Simulation summary

Formula, Symmetry, expt., Functional, Remark, Formation enthalpy [eV atom⁻¹]
CTaTi, #156, -, r²SCAN, -, -0.72
chalcopyrite lithium gallium selenide, -, -, GGA-PBEsol, -, -0.88
sodium bifluoride, #166, "formation enthalpy = -920.5 kJ/mol, or -2.385 eV/atom (298.15 K, evaluated thermochemical table)", r²SCAN, -, -2.41
SeTeW, #160, -, PBE+D3(BJ), -, -0.28
Ag2PbS2, #164, -, r²SCAN, doubtful: it includes the strain energy of another functional's geometry, -0.31
MoNTa, #156, -, GGA-PBE, doubtful: it includes the strain energy of another functional's geometry, -0.44
L10 IrNb, -, -, GGA-PBE, -, -0.50
Mg2SSe2Sn, #107, -, PET-OMat-S (machine-learned potential), -, -0.92
CuPt-type GaInP2, -, -, PET-OMat-S (machine-learned potential), -, -0.29
Ag2AuIn, #123, -, SevenNet-0 (machine-learned potential), -, -0.11
As4Mg3Na4Zn, #121, -, PET-OMAD-S (machine-learned potential), -, -0.57
α-lithium antimonide, -, -, GGA-PBEsol, -, -0.64
calcium hexaboride, #221, formation enthalpy = -28.6 kcal/mol (298 K), PET-OMAD-S (machine-learned potential), -, -0.40
C3HfVW, #156, -, GGA-PBE, doubtful: it includes the strain energy of another functional's geometry, -0.42
AlCu2Ni, #216, -, GGA-PBEsol, -, -0.28
MoRuTaW, #216, -, WC, doubtful: it includes the strain energy of another functional's geometry, -0.09
Hf2MoN4Nb, #119, -, GGA-PBEsol, -, -1.30
Cl3IRb4, #221, -, PBE+D3, -, -2.04
Cl3HNa4, #221, -, GGA-PBE, -, -1.39
N3VZr2, #139, -, r²SCAN, not the ground state; doubtful, -1.70
cesium silver bismuth chloride double perovskite, -, -, rSCAN, doubtful: it includes the strain energy of another functional's geometry, -1.57
CuRuTa2, #139, -, AM05, -, -0.05
otavite (cadmium carbonate), -, "formation enthalpy = -751 kJ/mol, or -1.56 eV/atom (298 K)", GGA-PBE, -, -1.36
CaZn3O4, P-43m, -, SevenNet-l3i5 (machine-learned potential), -, -1.74